DFT results

We ran BEEF-vdW on CaPdH2 (R-3m) and found that its lowest zone-centre optic mode frequency (negative when imaginary) is 114.3 cm⁻¹.
When Sr3CuAg2As3 (R32) (P = 2 GPa) is calculated with PBEsol, the lowest zone-centre optic mode frequency (negative when imaginary) is 69.83 cm⁻¹.
We ran PBEsol on CuSn2 (I4/mcm) and found that its lowest zone-centre optic mode frequency (negative when imaginary) is 67.59 cm⁻¹.
We ran r2SCAN on Rb2PdF3Br (Amm2) and found that its lowest zone-centre optic mode frequency (negative when imaginary) is 45.33 cm⁻¹, its average high-frequency dielectric constant is 2.669 and its static refractive index n(0) averaged over directions is 1.634.
When FrNaCuPo2 (I-4m2) is calculated with HSE06, the lowest zone-centre optic mode frequency (negative when imaginary) is -27.53 cm⁻¹.
When CaBi2O6 (P-31m) is calculated with r2SCAN, the lowest zone-centre optic mode frequency (negative when imaginary) is 74.29 cm⁻¹, the isotropic average of the lattice thermal conductivity tensor at 300 K is 6.623 W/mK, the in-plane (⊥ c) lattice thermal conductivity at 300 K is 8.086 W/mK, the lattice thermal conductivity parallel to c (300 K) is 3.697 W/mK and the Tr(κ_L)/3 at 300 K with zero isotopic mass variance is 6.648 W/mK.
When In2AlBAs4 (Amm2) (+1.5% (001) biaxial strain) is calculated with r2SCAN, the lowest zone-centre optic mode frequency (negative when imaginary) is 49.83 cm⁻¹.
When Cu2ZnSnS4 (I-42m) is calculated with r2SCAN, the lowest zone-centre optic mode frequency (negative when imaginary) is 75.22 cm⁻¹, the isotropic average of the lattice thermal conductivity tensor at 300 K is 9.796 W/mK, the in-plane (⊥ c) lattice thermal conductivity at 300 K is 10.02 W/mK, the lattice thermal conductivity parallel to c (300 K) is 9.346 W/mK and the Tr(κ_L)/3 at 300 K with zero isotopic mass variance is 9.924 W/mK. In experiments on it, the thermal conductivity is 3 W/(m K) (300 K, measured total conductivity of a poor electrical conductor).
When Cs2PtCl2Br2 (Pmm2) ((001) biaxial strain, ε_∥ = -3%, ε_⊥ = 0) is calculated with PET-OMAD-S (machine-learned potential), the lowest zone-centre optic mode frequency (negative when imaginary) is 52.59 cm⁻¹.
When NaScIn2Cl6 (R3) is calculated with r2SCAN, the lowest zone-centre optic mode frequency (negative when imaginary) is 21.65 cm⁻¹, the average high-frequency dielectric constant is 3.633, the static refractive index n(0) averaged over directions is 1.906 and the signed birefringence (n_ε − n_ω) is -0.015.
When NiAlCu2 (I-4m2) is calculated with MACE-MPA-0 (machine-learned potential), the lowest zone-centre optic mode frequency (negative when imaginary) is 147.8 cm⁻¹.
When BaZnAlSi2 (I-4m2) is calculated with PET-MAD-S 1.6 (machine-learned potential), the lowest zone-centre optic mode frequency (negative when imaginary) is 104.5 cm⁻¹.